DFT results

triclinic Hf$_{2}$Zr$_{2}$C$_{3}$ (P-1, no. 2) | HSE06 (remark: doubtful: it includes the strain energy of another functional's geometry) | formation energy -0.96 eV/atom
monoclinic Zn$_{4}$In$_{4}$PO$_{9}$ (Cm, no. 8), close pair | PBEsol | theoretical gap between the highest occupied and lowest unoccupied levels 0.000 eV
monoclinic Gd2O3 (C2/m) | DD-RSH-CAM | theoretical widest gap in the density of states around E$_{F}$ 6.133 eV | theoretical gap between the highest occupied and lowest unoccupied levels 6.133 eV | highest spin moment of any atom 6.983 μB; vs experimental value: optical gap 5.1 eV (roughly, at an unstated temperature, by electron energy-loss spectroscopy, on a thinned polycrystal)
monoclinic PtInF$_{6}$ (C2/m, no. 12), two-dimensional crystal, 2 layers | r²SCAN+rVV10 | theoretical band gap 0.00 eV